First-principles data

At the PBEsol level, YPdAuAg (space group No. 119) shows an elastic Debye temperature of 239.4 K. At the r²SCAN+D3(BJ) level, MgAl2O4 spinel (space group No. 227) (remark: without LO-TO splitting) shows a highest zone-center phonon of 778 cm⁻¹. In experiments on MgAl2O4 (Fd-3m), the highest zone-centre phonon is 768 cm⁻¹ (cubic spinel, single crystal, confocal Raman). At the PET-OMat-S (machine-learned potential) level, TiTa3Nb2N6 (space group No. 155) (remark: without LO-TO splitting) shows a highest zone-center phonon of 653 cm⁻¹. At the optB86b-vdW level, Ta2Co3Cu (space group R-3m) shows a density of states within about 0.2 eV of the Fermi level of 1.079 states/eV per atom.